crystal	symmetry	system	method	remark	result	measured
palladium (Pd)	-	(001) surface plane, 15.5 Å film	BLYP	-	D(E) averaged from about 0.2 eV below to about 0.2 eV above EF 2.119 states/eV per atom	-
tetragonal Ga3As2P	No. 119	Si_As defect, 1 in 10	PBE	-	theoretical largest energy gap near the Fermi level 0.652 eV; theoretical ε(lowest unoccupied) − ε(highest occupied) 0.000 eV	-
trigonal TiSSe	No. 156	-	MS2	doubtful: it includes the strain energy of another functional's geometry	enthalpy of formation -1.30 eV/atom	-
orthorhombic Sr2PdO3	No. 71	neutral Sr_i defect, 30-atom cell, from the pure elements	PBE	-	ΔEf 1.81 eV	-
BaSrTiNbO6	F-43m	-	MACE-MPA-0 (machine-learned potential)	-	atomic volume 13.4 Å3/atom	-
orthorhombic Re2RuPtSi2	No. 31	-	PBEsol	-	D(E) averaged from about 0.4 eV below to about 0.4 eV above EF 0.552 states/eV per atom	-
Ba2SrHfTi2O9	P3m1	-	WC	doubtful: it includes the strain energy of another functional's geometry	enthalpy of formation -3.26 eV/atom	-
In2Ga2AlSb5	R3m	Cd substituting for Al, 1 in 4	r2SCAN	-	a-axis length 4.464 angstrom; c-axis length 55.06 angstrom; average nearest-neighbor distance at the 4-coordinate dopant site 2.783 angstrom; ΔV_atom/V_atom 0.485 %	-
monoclinic zirconium oxide	-	-	PBEsol	-	atomic volume 11.6 Å3/atom	volume 11.70 Å³/atom (diffraction)
rhombohedral ordered Hg0.8Zn0.2S(11-20) surface	No. 160	6.2 Å film	HSE06+D4	-	theoretical band-gap energy 1.90 eV	-
trigonal ordered Zr0.5Ti0.5N	No. 156	W_Zr defect, 1 in 9	optB86b-vdW	doubtful: it includes the strain energy of another functional's geometry	energy of substitution 2.80 eV	-
tetragonal HgMnTe2	No. 115	In_Hg defect, 1 in 8	PBE	-	theoretical largest energy gap near the Fermi level 0.564 eV; theoretical ε(lowest unoccupied) − ε(highest occupied) 0.000 eV	-